Formula  Space group  System  Method  Remark  Volume per atom [Å³/atom]  observed
CdHg2MgSe4  Pmm2, no. 25  -  DFT (PBEsol)  -  28.1  -
rutile-type CuF2  P4_2/mnm, no. 136  -  DFT (PBEsol)  doubtful: it relaxed to a cell whose proportions differ from the given one's by over 8%  11.2  CuF2 (P21/c): volume 11.45 Å³/atom (diffraction)
CdGeN2  I-42d, no. 122  -  LAK  -  13.7  -
Al2NbTi  P4/mmm, no. 123  superlattice, 1/1 stacking  r²SCAN+SOC  -  16.4  -